| formula | symmetry | case | functional | remark | result | experiment |
|---|---|---|---|---|---|---|
| Ru₄Mo₃ | No. 166 | on the lattice of Ru4Co3 | PBE | - | electronic density of states near the Fermi level (within about 0.2 eV) 1.009 states/eV per atom | - |
| Hf₂Nb₂CN₃ | No. 6 | -0.75% biaxial strain in the (001) plane | SCAN | - | electronic density of states near the Fermi level (within about 0.2 eV) 0.248 states/eV per atom | - |
| ordered Ta₀.₅Nb₀.₅ | No. 65 | - | r2SCAN | - | electronic density of states near the Fermi level (within about 0.2 eV) 1.341 states/eV per atom; ⟨vF⟩ 5.547 10⁵ m/s; VRH shear modulus G 48.94 GPa; Young's modulus E in the Hill approximation 135.1 GPa; Hill-averaged Poisson ratio 0.380; polycrystalline longitudinal sound velocity 4.486 km s⁻¹ | - |
| Hf4ZrC5 | I4/mmm | +1.5% biaxial strain in the (001) plane, other dimensions held | PBE | - | electronic density of states near the Fermi level (within about 0.2 eV) 0.136 states/eV per atom; elastic strain energy 10.10 meV per atom; average in-plane stress (tensile positive) 8.319 GPa | - |
| Fe2AlB2 | Cmmm | - | LDA (VWN) | - | electronic density of states near the Fermi level (within about 0.2 eV) 0.583 states/eV per atom; spin polarization near EF -10.15 %; maximum spin magnetic moment on a single atom 1.173 Bohr magnetons | ordered moment = 1 μB (orthorhombic AlFe2B2 type, powder, for Fe, magnetometry) |
| Ta₃CN₂ | No. 38 | -3.6% biaxial strain in the (001) plane, other dimensions held | PBEsol | - | electronic density of states near the Fermi level (within about 0.2 eV) 0.205 states/eV per atom; elastic strain energy 79.51 meV per atom; average in-plane stress (tensile positive) -33.14 GPa | - |
| HfWCAl | No. 160 | - | PBEsol | - | electronic density of states near the Fermi level (within about 0.2 eV) 0.443 states/eV per atom; ⟨vF⟩ 4.050 10⁵ m/s | - |
| TaSe₂ | - | free-standing 2D crystal | r2SCAN | - | electronic density of states near the Fermi level (within about 0.2 eV) 0.757 states/eV per atom | - |
| VW | No. 65 | - | PBE | - | electronic density of states near the Fermi level (within about 0.2 eV) 0.927 states/eV per atom; ⟨vF⟩ 4.799 10⁵ m/s | - |
| Ba₂ZrTaO₆ | No. 123 | - | r2SCAN | - | electronic density of states near the Fermi level (within about 0.2 eV) 0.196 states/eV per atom | - |
| HfW2CN2 | P3m1 | at 3 GPa | r2SCAN | - | electronic density of states near the Fermi level (within about 0.2 eV) 0.409 states/eV per atom | - |
| α-MnTe | P63/mmc | - | WC | doubtful | electronic density of states near the Fermi level (within about 0.2 eV) 0.157 states/eV per atom | - |